MgTiPt$_2$ in P4/mmm
functional: r²SCAN
formation energy per atom: -0.97 eV atom⁻¹

AgAlTe2 in I-42d
functional: r²SCAN
r2SCAN Boltzmann-transport lattice thermal conductivity κ$_l$ along the best-conducting direction at room temperature: 1.65 W m-1 K-1
r2SCAN gain in phonon thermal conductivity at room temperature with all elements monoisotopic: 0.35 %

Cu$_2$ZrGa in P6$_3$/mmc
functional: r²SCAN
net magnetization: 0.00 μB/atom

BaGeTeO$_6$ in P312, temperature: 300
functional: Boltzmann equation in r2SCAN
Tr(κ$_L$)/3 (r2SCAN, T = 300 K): 8.29 W m-1 K-1
κ$_{lat}$ along the lowest-conductivity axis (T = 300 K, BTE, r²SCAN): 4.65 W m-1 K-1
anisotropy factor κ$_{lat}$(max)/κ$_{lat}$(min) at room temperature from the BTE with the r2SCAN meta-GGA: 2.18
mean relative phonon linewidth at room temperature (BTE, r2SCAN): 1.11 %
fraction of the phonon thermal conductivity carried by interband tunneling at room temperature (r2SCAN BTE): 2.16 %

BiSb$_3$Te$_6$ in R3m, temperature: 600, bands: hse06, doping: 19
functional: Boltzmann transport in two models of scattering (r2SCAN's bands fitted to HSE06's, with spin-orbit coupling)
two-signed thermoelectric power at T = 600 K: -46 μV/K

Ca3MgTe4 in R-3m, temperature: 300
functional: r²SCAN
r2SCAN Boltzmann-transport lattice thermal conductivity κ$_l$ along the best-conducting direction at room temperature: 3.62 W m-1 K-1
directionally averaged lattice thermal conductivity κ$_l$ at room temperature for a monoisotopic composition (Peierls–Boltzmann equation, r2SCAN): 3.25 W m-1 K-1
four-phonon contribution to the total scattering rate of heat-carrying phonons at room temperature (BTE, r2SCAN): 11.9 %
Λ at κ$_{cum}$/κ$_L$ = 0.5 (r2SCAN phonon BTE, 300 K): 20.7 nm
a-axis lattice thermal conductivity at room temperature (r2SCAN, phonon BTE): 2.98 W m-1 K-1
b-axis κ$_l$ at room temperature obtained by solving the BTE with the r²SCAN functional: 2.98 W m-1 K-1

La$_2$MoO$_6$ in I-42m
functional: HSE
volume per atom: 16.5 Å3/atom
lab value: volume 14.85 Å³/atom (diffraction)

cadmium cyanamide (CdCN$_2$) in R-3m
functional: HSEsol
net magnetization: 0.00 μB/atom

Sc2Ni2In in P4/mbm
functional: r²SCAN
volume per atom: 16.9 Å3/atom

alumotantite (aluminum tantalate)
functional: r2SCAN, of the electrons alone, at long wavelengths
Δn: 0.115
optical refractive index: 2.120

CaZn5 in P6/mmm
functional: r²SCAN
plasma energy ħω_p (r2SCAN): 6.30 eV
r2SCAN resistivity of a square wire of width 8 nm at room temperature: 17.4 micro-ohm cm
phonon-limited resistivity at 77 K from the Ziman formula (r2SCAN): 2.24 micro-ohm cm
electron transport lifetime τ$_{tr}$ at room temperature (Drude model, r2SCAN): 10.1 fs
phonon-limited (1/ρ)(dρ/dT) at room temperature from r2SCAN: 0.352 % per K
ratio of the largest to the smallest principal resistivity calculated with r2SCAN: 1.53

CaIn$_2$P$_2$ in P6$_3$/mmc, light: sun, lifetime: 1, gap: HSE06, bands: semilocal
functional: HSE06, with r2SCAN's spin-orbit correction
calculated cell absorber E$_g$: 1.12 eV

Ba7ZrN6 in Pbcn
functional: HSE
calculated smallest valence-to-conduction band separation at the same k-point: 2.09 eV

Sc4Cu3Zn in P4/mmm
functional: r²SCAN
volume per atom: 17.4 Å3/atom

Bi$_2$MnScO$_6$ in C2/c
functional: r2SCAN+U
volume per atom: 13.1 Å3/atom

Pb$_3$SnTe$_4$ in Cmmm
functional: r2SCAN+rVV10
theoretical density: 7.73 g/cm^3
ΔE vs. competing phases: 4 meV per atom
cohesive energy: 3.28 eV atom⁻¹

RbYTe$_2$ in P6$_3$/mmc
functional: strained cells' stresses (r2SCAN+rVV10)
P-wave modulus (AMSET input): 57 GPa

IrVO$_5$ in Pnma
functional: r2SCAN+U
volume per atom: 13.4 Å3/atom

3R-zirconium dichloride
functional: HSE06+D3
highest zone-centre vibrational wavenumber from HSE06, excluding the LO shift: 360 cm⁻¹
absolute Raman efficiency of the dominant line above 50 cm⁻¹ at the HSE06 level: 3621.1 10⁻⁹ per cm and steradian
fraction of the total integrated Raman intensity in the strongest peak (HSE06): 70 %
total Raman scattering efficiency above 50 cm⁻¹ (HSE06, LO modes excluded): 5203.3 10⁻⁹ per cm and steradian
wavenumber of the most intense Raman band calculated with HSE06: 272 cm⁻¹

PZT 25/75 (Pb$_4$ZrTi$_3$O$_{12}$) in I4mm, temperature: 300
functional: HSE
4ph share of the total scattering rate of heat-carrying phonons at room temperature (HSE06 phonon BTE): 22.0 %
phonon mean-free-path at a normalised accumulated thermal conductivity of 0.5 at room temperature (Peierls–Boltzmann equation, HSE06): 13.3 nm

cubic calcium nitride
functional: r2SCAN+rVV10
net magnetization: 0.00 μB/atom

Ag1 Cu4 Nd1(311) surface in F4̄3m
functional: r²SCAN
γ$_{surf}$: 1.38 J/m^2

BiPdS in P213
functional: r2SCAN, for the best-conducting or the mean polarisation
remark: above a zero of ε1 at 0.27 eV that is too damped to count
first plasmon energy E$_p$ (best-conducting or mean polarisation): 17.99 eV

Mg4CdS5 in R3m
functional: r²SCAN
volume per atom: 23.2 Å3/atom